DFT results

At the DFT (PBEsol) level, AgCu2In [P-6m2] (remark: doubtful) shows an avg. Fermi velocity vF of 9.818 10⁵ m/s.

As measured, unstrained AuGa2 (Fm-3m) has a volume of 18.57 Å³/atom (diffraction). At the PET-OMat-S (machine-learned potential) level, AuGa2 [Fm-3m] (+1.5% biaxial strain in the (001) plane) shows a volume of 19.9 A^3/atom.